SnCs2GeBr6 (P4/mmm, No. 123); PBEsol0; calculated band gap: 1.20 eV [measured: SnCs2GeBr6 (alloy, Pm-3m): band gap 1.9 eV (diffuse reflectance)]
ordered Hg0.5Zn0.5Se (P3m1, No. 156); HSE06+D3(BJ); calculated band gap: 0.82 eV
NiAs-type CuSn, external pressure of 6 GPa; DFT-PBEsol; calculated band gap: 0.00 eV
OsSi (Pm-3m), +3% shear strain between [110] and [001]; optB88-vdW; calculated band gap: 0.00 eV [measured: unstrained OsSi (P213): band gap 0.34 eV (direct)]